Crystal & Symmetry & Functional & Remark & Result & observed \\
\hline
KCrSeS & R3m & hybrid DFT (HSE06) & - & calculated VBM–CBM gap 2.0 eV & - \\
C16H8N2 & P-1 & r2SCAN+rVV10 & - & atomic volume 10 Å³ per atom & volume = 10.40 Å³/atom (293 K, diffraction) \\
Ag4Mg3Sc2 & P-3m1 & DFT (r2SCAN) & - & atomic volume 19 Å³ per atom & - \\
WBi2O6 & P4_2/mnm & DFT (r2SCAN) & - & V_zz(Bi) 11.0 ×10²¹ V/m²; η of the EFG at Bi 0.58; unsigned quadrupole coupling constant (QCC) of Bi 112 MHz; highest zero-field quadrupole resonance frequency of the Bi nuclei 18.1 MHz; V_zz(W) -19.3 ×10²¹ V/m²; η of the EFG at W 0.67 & - \\
Ba3Gd4O9 & R32 & hybrid DFT (HSE06) & - & calculated VBM–CBM gap 4.6 eV & - \\
Sc2YS3 & Immm & DFT (r2SCAN) & - & V_zz(Y) -2.71 ×10²¹ V/m²; η of the EFG at Y 0.22; V_zz(Sc) 0.76 ×10²¹ V/m²; η of the EFG at Sc 0.08; unsigned quadrupole coupling constant (QCC) of Sc 4.02 MHz; highest zero-field quadrupole resonance frequency of the Sc nuclei 0.860 MHz & - \\
Rh3CoNa4O8 & R-3m & r2SCAN+U & - & DOS effective mass m_d* of the conduction band 3.7 m_0; effective density of states in the conduction band at 300 K 1.8e+20 cm⁻³; ΔE to next CB 0.21 eV; hole mass 4.1 m_0; density of states effective mass of holes 7.4 m_0; hole effective density of states (Nv) at 300 K 5e+20 cm⁻³ & - \\
Mg3AsN & P4/mbm & r2SCAN shifted to the HSE06 gap & - & refractive index perpendicular to the c axis at 589 nm 3.25; refractive index n_c at 589 nm 3.26 & - \\
CoYGe & P4/nmm & DFT (r2SCAN) & - & shear modulus 56.5 GPa; Young's modulus 140 GPa; ν 0.24; density ρ 6.56 g cm⁻³; K 89.3 GPa; elastic anisotropy (universal index) 0.25 & - \\
C13H18O6 & C2 & r2SCAN+rVV10 & - & CBM effective mass 13.00 m_0 & - \\
ZrRb2Br2Cl4 & I4/mmm & r2SCAN+rVV10 & - & E_form -2.2 eV/atom & - \\
PdNiY2 & Pmc2_1 & DFT (r2SCAN) & metallic, and in good metals electrons carry most of the heat & Pugh's ratio B/G 3.56; v_l 4.19 km/s; transverse speed of sound 1.89 km/s; average sound velocity 2.14 km/s; Debye temperature 230 K; glass limit of κ_lat 0.58 W/(m K) & - \\
SnZn4Ca5 & P4/mmm & DFT (r2SCAN) & - & N(E_F) with SOC 0.57 per eV per atom & - \\
HfP2S8 & C2/m & r2SCAN+rVV10 & - & CBM effective mass 0.92 m_0 & - \\
Au2Sc8C3N3 & P-3m1 & DFT (r2SCAN) & - & D(E_F) 0.46 per eV per atom & - \\
Ga5InMg6 & Immm & DFT (r2SCAN) & - & unscreened free-electron (Drude) plasma energy 9.02 eV; lowest principal unscreened plasma frequency 8.34 eV; ħω of the lowest plasmon 12.85 eV; plasmonic figure of merit −ε′/ε″ at 633 nm 0.55; α_s (opaque sample) 17 %; T_lum (film thickness 10 nm) 17 % & - \\
Zr3Hf2Sc & P-62m & DFT (r2SCAN) & - & N(E_F) with SOC 0.65 per eV per atom; cohesive energy with SOC 5.47 eV/atom & - \\
SrPdZnGe2 & I-4m2 & DFT (r2SCAN) & - & ε_1 at 633 nm 4.2; ε_2 at 633 nm 12 & - \\
CdLaSbO & P4/nmm & hybrid DFT (HSE06) & - & calculated minimum direct energy gap 1.45 eV; calculated band gap with SOC 1.04 eV; calculated min. direct gap (incl. SOC) 1.21 eV & - \\
HfRhPtAl & I-4m2 & DFT (r2SCAN) & - & volume-specific absorption cross-section σ_abs/V of a small sphere in H₂O (400–700 nm) 12 μm²/μm³; volume-specific absorption cross-section σ_abs/V of a small sphere in H₂O (700–1350 nm) 3.8 μm²/μm³ & - \\
WTeSe & P-6m2 & r2SCAN+rVV10 shifted to the HSE06 gap & - & zero-frequency electronic refractive index 3.69; electronic contribution to the dielectric constant 13.6; 589 nm refractive index 4.19; double refraction at long wavelengths 0.748; birefringence at a wavelength of 589 nm 0.834; direct absorption onset at α = 1 μm⁻¹ 1.59 eV & - \\
Cu2O & Fd-3m & hybrid DFT (HSE06) & - & calculated minimum direct energy gap 2.65 eV; calculated band gap with SOC 2.57 eV & Cu2O (Pn-3m): band gap = 2.17 eV; Cu2O (cuprite, Pn-3m): band gap = 2.06 eV \\
HfZrCuGe4 & Cmcm & DFT (r2SCAN) & - & E_form -0.5 eV/atom & - \\
L1₁-ordered CuPt & - & DFT (r2SCAN) & - & worst-axis ρ_0λ 15.5 ×10⁻¹⁶ Ω m² & - \\